DFT-LDA predicts that monoclinic Sn4PbTe5 (C2/m) has a V/N of 30.8 A^3/atom. EAM (force field) predicts that TaAu (P4/nmm) (4 + 4 superlattice) (remark: doubtful: it relaxed to a cell whose proportions differ from the given one's by over 8%) has a V/N of 18.0 A^3/atom. vdW-DF-C09 gives orthorhombic ordered Sr2Zn0.5Cd0.5 (Cmmm) a V/N of 34.6 A^3/atom. DFT (PBEsol) gives tetragonal ScCs2Cl5 (P4/mmm) a V/N of 34.2 A^3/atom. HSE06 hybrid DFT predicts that triclinic In2Ga4N2SbAs3 (P1) has a V/N of 20.8 A^3/atom. BLYP gives Hf2CSe MAX phase a V/N of 16.7 A^3/atom. DFT (PBEsol) predicts that tetragonal GaCuRu (P4/nmm) has a V/N of 12.9 A^3/atom. DFT (PBEsol) gives Pb4SSe2Te (P2/m) (-1.6% biaxial strain in the (001) plane) a V/N of 28.6 A^3/atom. optB88-vdW predicts that orthorhombic AlIn2BAs4 (Amm2) (P = 4 GPa) has a V/N of 22.4 A^3/atom. DFT (PBEsol) predicts that YGa3N4 (R3m) has a V/N of 12.9 A^3/atom. PET-OMat-S (machine-learned potential) gives BaAg2ZnSn (Imm2) a V/N of 25.6 A^3/atom. PBEsol+D3(BJ) gives cubic CsCdCl3 (Pm-3m) a V/N of 27.3 A^3/atom. In experiments on CsCdCl3 (Pm-3m), the volume is 28.12 Å³/atom (diffraction). DFT (PBEsol) predicts that monoclinic ordered Mg0.25Zn0.75WO4 (P2) has a V/N of 10.9 A^3/atom. r2SCAN meta-GGA predicts that tetragonal HgNaCsS2 (I-4m2) has a V/N of 28.1 A^3/atom. r²SCAN-L gives trigonal SnInAuPd2 (P3m1) a V/N of 19.9 A^3/atom. r2SCAN meta-GGA gives tetragonal PdCa2 (I4/mmm) a V/N of 28.4 A^3/atom. DFT (PBEsol) predicts that orthorhombic Pd3Na2O4 (Immm) (-1% uniaxial deformation along [001]) has a V/N of 12.0 A^3/atom. HSE06 hybrid DFT gives Be5Hf (P6/mmm) a V/N of 10.1 A^3/atom. DFT (PBEsol) gives orthorhombic TiW4C5 (Amm2) a V/N of 10.3 A^3/atom. r²SCAN+D3(BJ) predicts that rock salt zinc oxide (Fm-3m) has a V/N of 9.6 A^3/atom. Measurements on ZnO (P63mc) find a volume of 11.90 Å³/atom (293 K, diffraction). r2SCAN meta-GGA predicts that trigonal B2Al4P5As (P3m1) (-0.75% biaxial strain parallel to (0001)) has a V/N of 17.8 A^3/atom. DFT-LDA predicts that tetragonal titanium orthosilicate (TiSiO4) (I-4) (-1.5% biaxial strain parallel to (001)) (remark: doubtful: the cell's symmetry or starting geometry may have kept it from a lower structure) has a V/N of 20.0 A^3/atom. DFT (PBEsol) gives tetragonal Ga2Ca3O6 (I4/mmm) (P = 3 GPa) a V/N of 11.9 A^3/atom. DFT-LDA predicts that hcp Ca (P63/mmc) has a V/N of 38.3 A^3/atom. When Ca (Fm-3m) is measured, the volume is 43.34 Å³/atom (diffraction). DFT (PBEsol) predicts that SrCaAuAs (F-43m) has a V/N of 24.7 A^3/atom. PBEsol+D3(BJ)-ATM+SOC predicts that rutile tin dioxide (+0.75% biaxial strain parallel to (100)) has a V/N of 12.1 A^3/atom. Measurements on unstrained SnO2 (P42/mnm) find a volume of 11.91 Å³/atom (diffraction). HSE06 hybrid DFT predicts that tetragonal SnCoAu2S4 (I-42m) has a V/N of 21.3 A^3/atom. DFT (PBEsol) predicts that tetragonal K2RbCsOI2 (I4mm) has a V/N of 37.6 A^3/atom. HSE06 hybrid DFT gives orthorhombic Sn2PbSrO6 (Imm2) a V/N of 13.4 A^3/atom. PET-MAD-S 1.6 (machine-learned potential) predicts that trigonal barium zincate (BaZnO2) (P3_121) (-1% uniaxial deformation along [1-100]) has a V/N of 16.7 A^3/atom. In the lab, unstrained BaZnO2 (P3121) shows a volume of 17.00 Å³/atom (diffraction). r2SCAN meta-GGA gives monoclinic PbGe2 (C2/m) a V/N of 28.4 A^3/atom. DFT-LDA predicts that tetragonal InZnAgTa (P4mm) has a V/N of 16.5 A^3/atom.